DFT results

- Cd2Mg2ZnSe5 (R3m, rhombohedral): r²SCAN formation energy per atom -1.05 eV/atom
- SrMgMnPt2 (I-4m2): BLYP (remark: not the ground state) formation energy per atom -0.85 eV/atom
- ReAgF6 (R-3, rhombohedral): LDA (remark: doubtful: it includes the strain energy of another functional's geometry) formation energy per atom -1.92 eV/atom
- Pt2Al3 (P-3m1): HSE06 formation energy per atom -1.16 eV/atom [experiment: formation enthalpy -475 kJ/mol, or -0.9846 eV/atom (quoted from the de Boer and Pretorius compilations)]
- RbSe3Br (R3m): LDA formation energy per atom -0.42 eV/atom
- InSe (I4/mcm, tetragonal): r²SCAN formation energy per atom -0.57 eV/atom [experiment: InSe (phase not stated): formation enthalpy -118 kJ/mol (298.15 K)]
- NiPd2In3 (P-3m1, trigonal): LDA formation energy per atom -0.39 eV/atom
- ZrAuIn2 (P4/mmm, tetragonal): RPA@r²SCAN formation energy per atom -0.43 eV/atom